Simulation summary

| Crystal | Symmetry | Case | Theory | Remark | Result | experimental value |
|---|---|---|---|---|---|---|
| Ti2PtPdSi4 | Pm | +1% uniaxial strain along [010] | optB88-vdW | - | mean density of states in a window of roughly ±0.2 eV centred on EF 0.432 states/eV per atom | - |
| CdAgPO4 | Cmcm | - | HSE06@PBE | - | theoretical minimum direct band gap 3.594 eV | - |
| HfSiO4 | I41md, no. 109 | at 15 GPa | r2SCAN | - | theoretical band gap Eg 4.03 eV | HfSiO4 (amorphous) at ambient pressure: band gap = 6.0 eV |
| Hf3ZrS5Se3 | Pm, no. 6 | - | PET-OMAD-S+D3(BJ) (machine-learned potential) | - | minimum optical phonon frequency ω_min at the Γ point (imaginary modes negative) 33.57 cm-1 | - |
| In2Ga2AlSb5 | R3m, no. 160 | -0.75% biaxial strain in the (0001) plane | PBE | - | atomic volume 32.3 Å3/atom | - |
| Mg3HgS2Se2 | Cm, no. 8 | on the lattice of Cd3HgS2Se2 | GLLB-SC | - | effective mass of electrons 0.20 m₀ | - |
| SnReS4 | P-6m2, no. 187 | +1.5% uniaxial strain along [1-100] | optB88-vdW | - | mean density of states in a window of roughly ±0.2 eV centred on EF 0.355 states/eV per atom | - |
| Ti3Al5 | Pmmm, no. 47 | - | PBEsol | - | atomic volume 15.6 Å3/atom | - |
| FeTaS4 | P-6m2 | +3% biaxial strain in the (0001) plane | PBE+D3(BJ) | - | mean density of states in a window of roughly ±0.2 eV centred on EF 0.678 states/eV per atom; spin polarisation near the Fermi level -21.29 %; highest spin moment of any atom 1.644 μ_B; E_strain 19.31 meV atom⁻¹; average in-plane stress (σxx + σyy)/2 (tensile > 0) 5.655 GPa | - |
| HfAu3 | R-3m, no. 166 | - | PBEsol | - | heat of formation -0.37 eV per atom | - |
| AlN | - | - | PET-MAD-S 1.6+D3(BJ) (machine-learned potential) | - | atomic volume 10.3 Å3/atom | volume = 10.43 Å³/atom (diffraction) |
| SnPbSi6 | P-42m, no. 111 | - | PBEsol | - | heat of formation 0.21 eV per atom | - |
| AlP | F-43m, no. 216 | on the lattice of AlAs | HSE06@PBE | - | theoretical band gap Eg 2.47 eV | unstrained AlP (F-43m): band gap = 2.42 eV (298 K) |
| AsSbSe2Te | - | 2D form | HSE03 | - | electron affinity 4.69 eV | - |
| HfV2TaN4 | P3m1, no. 156 | - | LDA | doubtful: it includes the strain energy of another functional's geometry | heat of formation -1.58 eV per atom | - |
| VNO5 | P4/n | - | PBE+U | - | highest spin moment of any atom 0.000 μ_B | - |